formula & symmetry & case & theory & remark & result & measured \\
\hline
ThBa2Li2S5 & C2/m & - & r2SCAN & - & hole mass (harmonic mean over directions) 0.761 m_e & - \\
In6NP2As3 & P1 & neutral vacancy on the P sublattice (site 2 of 2), 24-atom simulation cell & r2SCAN & - & computed gap between filled and empty levels 0.000 eV & - \\
Al3GaZn4Y2 & P-4m2 & Cd replacing Ga, 1/4 substitution & PBEsol & - & density of states within about 0.4 eV of the Fermi level 0.274 states/eV per atom & - \\
Cu2BaO2 & I4_1/amd & - & r2SCAN & - & lattice constant a 5.726 Å; lattice constant c 10.06 Å & a = 5.722, c = 10.064 Å (diffraction) \\
ThCr2Si2-type Ru2BaAs2 & - & - & rev-vdW-DF2 & - & density of states within about 0.2 eV of the Fermi level 0.385 states/eV per atom & - \\
OsCoSr2O6 & I4/m & - & PBEsol+SOC & - & density of states within about 0.2 eV of the Fermi level 0.799 states/eV per atom; largest spin moment on one atom 2.585 μB; largest orbital moment on one atom, in size 0.223 μB & - \\
Hg3SnSe4 (100) surface & I-42m & t_film = 6.3 Å & r2SCAN+D3(BJ)-ATM+SOC & doubtful: it includes the strain energy of another functional's geometry & surface energy 0.28 J/m2 & - \\
SnPd2Ca & Pmmn & - & HSE06 & doubtful: it includes the strain energy of another functional's geometry & energy of formation -0.88 eV/atom & - \\
rutile TiO2 & - & Cr replacing Ti, 1/8 substitution & PBEsol+SOC & - & net spin moment of the cell 1.999 μB; largest spin moment on one atom 1.890 μB; largest orbital moment on one atom, in size 0.075 μB & - \\
VMoC2 (10-10) surface & P-3m1 & t_film = 5.0 Å & LDA & - & density of states within about 0.2 eV of the Fermi level 0.445 states/eV per atom & - \\
Hf2Se3Te & Pm & Bi replacing Se (site 2 of 3), 1/12 substitution & r2SCAN+D3(BJ) & - & substitution energy 2.93 eV & - \\
PdRhFe2 & P4/mmm & neutral Pd antisite on the Fe site, 32-atom supercell, referenced to the pure elements & r2SCAN & - & defect formation energy 0.14 eV & - \\
BaIn2Te4 & I422 & - & r2SCAN+D3(BJ)-ATM & - & volume 37.7 Å³/atom & - \\
PbGaZn4Ag2Ba2 & C2 & - & PET-MAD-S 1.6 (machine-learned potential) & doubtful & energy of mixing from BaAgZn2Ga and BaAgZn2Pb in the Imm2 structure -8.721 meV/atom & - \\
GaRhVTi (110) surface & F-43m & t_film = 10.8 Å & r2SCAN & - & net moment 0.75 μB/atom & - \\
Zn2Pt3 (10-11) surface & R-3m & t_film = 9.7 Å & SevenNet-l3i5 (machine-learned potential) & - & surface energy 1.47 J/m2 & - \\